An isolated sheet of Ta3CSe3 [R-3, no. 148] (2 layers) was studied in rVV10, where its electron work function equals 4.8 eV.

Within GW (G₀W₀@r²SCAN), Ge(O) in 3R-CuInO2 (1 in 26) is found to have a calculated largest gap near EF of 1.360 eV and a calculated energy separation between the highest filled and lowest empty states of 1.360 eV.

Within BEEF-vdW, Mg5Rh4Ga2 [P-1, no. 2] is found to have a DOS near EF (about ±0.4 eV) of 0.271 states/eV per atom.

Within r2SCAN meta-GGA, V(O)[0] in Mg2Sc6CO [Fm-3m, no. 225] (40-atom cell, from the pure elements) is found to have a defect formation energy of 6.9 eV.

Within DFT-LDA, the (010) surface of HfNiGe [Pnma] (3.8 Å film) is found to have an electron work function of 4.6 eV.

Within SG4, Ga(Ge) (5-fold site) in LaCoGe3 [I4mm, no. 107] (1 in 15) is found to have a DOS near EF (about ±0.4 eV) of 0.396 states/eV per atom.

Within r2SCAN meta-GGA, S substituting for Cl in LiH2OCl [Pmma] (1 in 8) is found to have a ΔE_sub of 3.2 eV.

A neutral Si vacancy (site 1 of 2) in MgRh2Zn3Si2 [P3m1] (32-atom cell, from the pure elements) was studied in r2SCAN meta-GGA, where its defect formation energy equals 2.1 eV.

Within rev-vdW-DF2, a Mg8AuAl2(001) slab [Immm, no. 71] (21.4 Å film) (remark: doubtful: it includes the strain energy of another functional's geometry) is found to have a surface energy γ of 0.8 J/m^2.

SnGeSb3O10 [C2, no. 5] was studied in OFR2 (remark: doubtful: it includes the strain energy of another functional's geometry), where its ΔH_mix relative to Sn2Sb3O10 (C2/m) and Ge2Sb3O10 (C2/m) equals -0.609 meV/atom.

Within r2SCAN meta-GGA, V(Se)[0] (site 3 of 4) in Hf3PtSe8 [C2/m, no. 12] (36-atom cell) (remark: doubtful) is found to have a net magnetic moment of the simulation cell (spin only) of 0.222 μ_B and a maximum local spin moment of 0.085 μ_B.

Within r2SCAN meta-GGA, SrBi2O6 [P-31m, no. 162] is found to have a volume per atom of 16 Å³ per atom. As measured, it has a volume of 15.77 Å³/atom (diffraction).

Within WC, ScZrTiAl [P4/nmm, no. 129] is found to have a calculated energy gap of 0.0 eV.

Within PET-OMat-S (machine-learned potential), the (010) surface of Sc5MoN6 [C2/m] (4.7 Å film) is found to have a surface energy γ of 2.5 J/m^2.

Zr2NiP2 [P63/mmc, no. 194] was studied in r²SCAN+rVV10, where its E_form equals -1.4 eV per atom.

Au(Zn) (next to 8 Mg and 4 Zn) in ordered Mg0.625Zn0.375 [C2/m, no. 12] (1 in 12) was studied in r2SCAN meta-GGA (remark: doubtful), where its DOS near EF (about ±0.4 eV) equals 0.289 states/eV per atom.

Within r²SCAN-L, La2GeS5 [Pbam, no. 55] is found to have a calculated energy separation between the highest filled and lowest empty states of 0.000 eV.

Within r2SCAN meta-GGA, a Hf2TiN3(100) slab [P21/m, no. 11] (16.2 Å film) is found to have an electron work function of 3.9 eV.

Rh3CuAl4 [Pmmm, no. 47] was studied in vdW-DF-C09, where its DOS near EF (about ±0.4 eV) equals 0.361 states/eV per atom.

V(F)[0] in CaAuF4 [I4/mcm, no. 140] (24-atom cell, from the pure elements) was studied in PET-MAD-S 1.6 (machine-learned potential), where its defect formation energy equals 2.5 eV.

Pt(Ni) (5-fold site) in Sr2CuNi3Sb4 [C222, no. 21] (1 in 9) was studied in optB86b-vdW, where its DOS near EF (about ±0.4 eV) equals 0.478 states/eV per atom.

Ti12AlCd3P2 [P-6] was studied in r2SCAN meta-GGA, where its volume per atom equals 17 Å³ per atom.

HfTaFe4 [P-3m1] was studied in r2SCAN meta-GGA, where its a-axis lattice constant equals 4.914 angstrom and its c-axis length equals 8.036 angstrom.

Within vdW-DF-cx, Hf4C2AsTe [P-6m2, no. 187] is found to have a DOS near EF (about ±0.4 eV) of 0.331 states/eV per atom.